SnGe [R-3m], (0001) surface, 7.1 Å film, hydrogen-capped; r2SCAN; electron affinity 4.34 eV
CdPb3S4 [#166], (11-20) surface, film thickness 6.1 Å; PBE; ionization energy 4.71 eV
MoRb4S3Se [#160]; PET-OMat-S (machine-learned potential); bulk modulus 13 GPa
clinopyroxene GeMgO3 [#15], (001) surface, film thickness 10.2 Å; PBE0@PBE; electron affinity 2.92 eV
CsO4Rb3 [#5]; PBEsol; density 4.151 g/cm³; mean distance to the nearest neighbour 2.154 Å; lattice constant a 7.372 Å; lattice constant b 7.132 Å; lattice constant c 7.377 Å; β of the conventional cell 110.7 °
O8SiTiZr2 [#119]; MACE-MPA-0 (machine-learned potential); shear modulus (Hill average) 71.31 GPa; Young's modulus (Hill average) 190.6 GPa; elastic constant C11 332.6 GPa; elastic constant C12 71.87 GPa; elastic constant C13 137.6 GPa; elastic constant C33 424.2 GPa
ScAl5N6 [C2/m], (010) surface, 8.8 Å film; r2SCAN; electron affinity 3.69 eV
In3GaBr3 [Pm-3m], Al substituting for Ga, 1 in 4; r2SCAN; density of states within about 0.4 eV of the Fermi level 0.262 states/eV per atom
NaO3Ta [#63], (100) surface, film thickness 10.8 Å; PBEsol; ionization energy 7.08 eV
Zr2Ni2In [P4/mbm], (100) surface, 10.8 Å film; PBE; work function 3.66 eV
Bi2SSb6Se5Te6 [#6]; PBE+D3(BJ); volume 29.1 Å³/atom
CO6Si2 [#5], neutral C vacancy defect (VC), 36 atoms/cell; PBEsol; mean outward shift of the defect site's first shell of neighbours 0.033 Å; largest shift of a host atom 0.354 Å
CdHg2Te4Zn [#25], substitutional As on the Te site (AsTe) (next to 2 Hg and 2 Zn), with 25% arsenic; PBE; lattice constant a 4.429 Å; lattice constant b 9.103 Å; lattice constant c 6.443 Å; mean distance from the doped site to its 4 nearest neighbours 2.558 Å; change in volume per atom -6.569 %
C2TaV [#166], (10-10) surface, film thickness 4.4 Å; PBE; surface energy 3.51 J/m2
MoS4W [#8], sheet, 1 monolayer; HSE06@PBE; theoretical band gap 2.37 eV; vs measured: MoS4W (alloy, P63/mmc): band gap = 2.2 eV (1 layer, 300 K, scanning tunnelling spectroscopy)
BaS, (110) film, roughly 11 angstroms thick; PBEsol; ionization energy 3.75 eV
hcp Zn; PBE; volume 15.4 Å³/atom; vs measured: volume = 15.21 Å³/atom (diffraction)
FeNi6Os [#12]; PBE; lattice constant a 8.049 Å; lattice constant b 3.554 Å; lattice constant c 7.118 Å
MnZn [Pm-3m]; PBE; density of states within about 0.2 eV of the Fermi level 0.494 states/eV per atom; mean Fermi velocity 3.122 10⁵ m/s; spin polarisation near the Fermi level -52.75 %; largest spin moment on one atom 2.790 μB; vs measured: Mn0.50Zn0.50 (alloy, β1, CsCl type, Pm-3m): ordered moment = 3.4 μB (for Mn, canted, total Mn moment, neutron diffraction)
K2MnTe2 [Ibam]; PBE; lattice constant a 7.496 Å; lattice constant b 14.31 Å; lattice constant c 7.004 Å; density 3.434 g/cm³; mean distance to the nearest neighbour 3.087 Å; mean distance from Mn to its 4 nearest neighbours 2.760 Å; vs measured: a = 7.478, b = 14.105, c = 6.873 Å (diffraction, on the paper's own axes)
LaNbO4 [I41/a]; PBEsol; volume 13.8 Å³/atom; vs measured: LaNbO4 (C2/c): volume = 13.95 Å³/atom (diffraction)
Fe2CoNi [Pmmm]; PET-OMat-S (machine-learned potential) (remark: without LO-TO splitting); highest zone-center phonon frequency 284 cm-1
SnSi3 [P3m1]; MACE-MPA-0 (machine-learned potential); volume 24.0 Å³/atom
MnCoNi2 [F-43m], (110) surface, 7.9 Å film; MEAM (force field); surface energy 1.58 J/m2